First-principles data

crystal; symmetry; case; method; remark; calculated bandgap [eV]; experiment
AlCoRu; #63; +0.8% biaxial strain in the (001) plane; PBEsol+DMFT; -; 0.00; -
GaBa3O; #221; -; WC; -; 0.00; -
CdTlFBr2; #11; +1% biaxial strain in the (001) plane, other dimensions held; r2SCAN; -; 3.67; -
GaB2N2P; #119; -; r2SCAN; -; 1.20; -
SnPbBa2O6; #12; -; HSE06; -; 1.32; -
ordered Rb0.8K0.2H; #166; -; LDA; -; 2.59; -
ZrSi5N8; #166; -; MS1; -; 2.10; -
CoZr2Si2; #12; +1.6% uniaxial strain along [010], other dimensions held; HISS; -; 0.00; -
fcc Cu; -; +2% uniaxial strain along [001]; HSE06; -; 0.00; unstrained Cu (Fm-3m): band gap 0 eV (a metal, no gap)
cubic SrCl2; -; -1.2% biaxial strain in the (111) plane; HSE03; -; 6.39; unstrained SrCl2 (Fm-3m): band gap 7.5 eV (Cl K and L2)
PdP2; #15; -2.4% uniaxial strain along [001]; HSE06; -; 1.08; unstrained PdP2 (C2/c): band gap 0.65 eV
Mg5ZnO6; P-6m2; +1% biaxial strain in the (11-20) plane; DD-r²SCANH; -; 5.97; -
SnCdCuAgSeS3; #1; +3% biaxial strain in the (010) plane; HSE06; -; 1.00; -
Mn2CaNAs; #63; -; HSE06; not the ground state; 0.00; -
La2C; #164; on the lattice of Y2C; HSE03+SOC; -; 0.00; -
IrPTe; #29; -; mBJ; -; 1.05; -
Na2YCuI5Br; P1; -; r2SCAN; -; 2.73; -
InLiNa2Br2Cl4; #1; +0.8% uniaxial strain along [100]; HSE06; -; 4.63; -
Ni5Co3; #10; -; HISS; doubtful: the cell isn't fully relaxed; 0.00; -
ZrHfN2Se; #12; -; DD-RSH-CAM; -; 1.34; -
Ga3InAs2P2; #38; -; PBEsol; -; 0.40; -
GaZnNiRu; #216; -; HISS; -; 0.00; -
trigonal BaSi2; P-3m1; -; HSEsol; -; 0.00; BaSi2 (phase not stated): band gap 1.3 eV (indirect, approximate)
LuBa2AsO6; #225; -; PBEsol; -; 3.08; -